Formula & Symmetry & System & experiment & Functional & Result \\
\hline
IrNiCa & P4$_{1}$22, tetragonal & - & - & r²SCAN & E$_{form}$ -0.42 eV atom⁻¹ \\
Pb2ScNbO6 & Cm & - & - & r2SCAN+rVV10 & calculated density 7.84 g cm⁻³; formation energy with respect to competing phases 6 meV per atom; cohesion energy 6.00 eV atom⁻¹ \\
Bi$_{2}$CaSrCs$_{2}$ & P$\bar{4}$m2, tetragonal & - & - & GGA-PBE & calculated density 4.59 g cm⁻³; formation energy with respect to competing phases 7 meV per atom; cohesion energy 2.40 eV atom⁻¹ \\
chalcopyrite ZnSnN2 & I-42d & - & - & r²SCAN & net magnetic moment μ 0.00 Bohr magnetons per atom \\
SrCsCl$_{3}$ & Imma, orthorhombic & - & - & GGA-PBE & cell volume per atom 36.7 Å³ per atom \\
Nb$_{2}$Li$_{3}$B$_{6}$ & P$\bar{6}$m2, hexagonal & - & - & r²SCAN & E$_{form}$ -0.53 eV atom⁻¹ \\
Cs$_{2}$GeN$_{2}$ & C2/m, monoclinic & spin-paired calculation & - & r2SCAN+rVV10 & bulk modulus 32 GPa \\
Be$_{4}$Rh$_{3}$ & R$\bar{3}$, rhombohedral & - & - & r²SCAN & E$_{form}$ -0.65 eV atom⁻¹ \\
BeFeMo & Cmcm, orthorhombic & - & - & r²SCAN & net magnetic moment μ 0.73 Bohr magnetons per atom \\
Sn$_{4}$Ni$_{5}$CoZr$_{4}$ & P$\bar{4}$2m, tetragonal & double counting: fixed, kelvin: 600 & - & PBEsol+DMFT at 600 K with a fixed double counting, paramagnetic & theoretical paramagnetic-phase band gap from dynamical mean-field theory 0.0 eV; m*/m$_{DFT}$ from DMFT 2.5; Sommerfeld coefficient γ per formula unit from DMFT 45.6 mJ/(mol K²); largest PM-state long-lived site magnetic moment along one axis calculated with DMFT 1.1 μ_B; max. local √⟨m_z²⟩ (DMFT) 1.60 μ_B \\
Ag$_{3}$Tl$_{2}$KS$_{3}$ & P2$_{1}$/m, monoclinic & - & - & r2SCAN+rVV10 & formation energy with respect to competing phases 48 meV per atom; cohesion energy 3.13 eV atom⁻¹ \\
Al$_{2}$Zn$_{15}$Ba$_{2}$ & R$\bar{3}$m, rhombohedral & - & - & r²SCAN & cell volume per atom 17.5 Å³ per atom \\
Cu$_{4}$CsS$_{3}$ & P4/mmm, tetragonal & - & - & r²SCAN & calculated density 5.31 g cm⁻³; formation energy with respect to competing phases 9 meV per atom; cohesion energy 3.67 eV atom⁻¹; density of states at the Fermi level 0.49 per eV per atom \\
Ga$_{2}$IrRuY$_{2}$ & Pmc2$_{1}$, orthorhombic & - & - & GGA-PBE & calculated density 8.79 g cm⁻³; formation energy with respect to competing phases 4 meV per atom; cohesion energy 5.31 eV atom⁻¹; density of states at the Fermi level 0.74 per eV per atom \\
GeH$_{3}$Cl & Cmc2$_{1}$, orthorhombic & - & - & r2SCAN+rVV10 & calculated density 2.37 g cm⁻³; formation energy with respect to competing phases 49 meV per atom; cohesion energy 2.71 eV atom⁻¹ \\
KLiSi2O5 & P21 & - & - & HSE & theoretical bandgap 6.72 eV \\
beta-LiAsSe$_{2}$ & - & - & - & rev-vdW-DF2 & calculated density 4.63 g cm⁻³; formation energy with respect to competing phases -14 meV per atom \\
SnMgCa & Pnma, orthorhombic & - & volume = 26.68 Å³/atom (diffraction) & GGA-PBE & cell volume per atom 27.3 Å³ per atom \\
BeF$_{2}$ & Amm2, orthorhombic & - & BeF2 (amorphous): density = 1.986 g/cm³ (298 K); BeF2 (phase not stated): cohesive energy = 1502 kJ/mol (atomization energy of the solid, per formula unit) & GGA-PBE & calculated density 1.28 g cm⁻³; formation energy with respect to competing phases 23 meV per atom; cohesion energy 5.25 eV atom⁻¹ \\
Ba$_{7}$O$_{2}$H$_{7}$Cl$_{3}$ & R3m, rhombohedral & - & - & HSE & theoretical smallest valence-to-conduction band separation at the same k-point 2.14 eV \\
Gd2AsTe & I41/amd & - & - & r²SCAN & max. atomic moment 7.04 μ_B; volume magnetization μ$_{0M}$ 0.00 T; magnitude of the spin polarization at the Fermi level 0.0 %; lowest energy among non-FM spin configurations, referenced to FM -13 meV per magnetic atom \\
Ba2SnTe4 & I-42m & - & - & r²SCAN & theoretical bandgap 1.11 eV \\
Cr2SbO6 & P42/mnm & - & - & r²SCAN & calculated density 5.77 g cm⁻³; formation energy with respect to competing phases 3 meV per atom; cohesion energy 4.98 eV atom⁻¹; density of states at the Fermi level 0.26 per eV per atom \\
Ca2VO4 & I4/mmm & - & - & r2SCAN+U & max. atomic moment 0.75 μ_B; volume magnetization μ$_{0M}$ 0.00 T; lowest energy among non-FM spin configurations, referenced to FM -78 meV per magnetic atom \\
TlNO$_{2}$ & Amm2, orthorhombic & - & TlNO2 (Pm-3m): density = 5.7 g/cm³ (298 K) & HSE06+D3 & theoretical smallest valence-to-conduction band separation at the same k-point 3.58 eV; calculated density 5.60 g cm⁻³; formation energy with respect to competing phases 115 meV per atom \\
CuTl$_{3}$Te$_{2}$ & Pmn2$_{1}$, orthorhombic & - & - & r2SCAN+rVV10 & E$_{form}$ -0.20 eV atom⁻¹ \\
CuO & I4/mmm, tetragonal & - & CuO (C2/c): ordered moment = 0.65 μB (for Cu) & GGA-PBE & max. atomic moment 0.35 μ_B; volume magnetization μ$_{0M}$ 0.00 T; magnitude of the spin polarization at the Fermi level 0.0 %; lowest energy among non-FM spin configurations, referenced to FM -11 meV per magnetic atom \\
PbPdY & F$\bar{4}$3m, cubic & - & - & GGA-PBE & formation energy with respect to competing phases 42 meV per atom \\
Pd$_{2}$IrMn$_{3}$ & P2/m, monoclinic & - & - & GGA-PBE & theoretical bandgap 0.00 eV \\
Sr2CoO4 & C2/m & - & - & r2SCAN+U & cell volume per atom 14.9 Å³ per atom \\
SiPN$_{3}$ & Cc, monoclinic & - & - & GGA-PBE & cell volume per atom 11.5 Å³ per atom \\
CaRbCl$_{3}$ & R$\bar{3}$c, rhombohedral & - & - & DD-RSH-CAM with spin-orbit coupling & theoretical bandgap 8.93 eV \\